SrAgF4 (I4/mcm): theory against experiment

Lattice constant a: calculated: r²SCAN 5.775 Å | lab: 5.74 Å (KBrF4 type); 5.73 Å (powder, Guinier X-ray diffraction)
Lattice constant c: calculated: r²SCAN 11.1 Å | lab: 11.12 Å (powder, Guinier X-ray diffraction)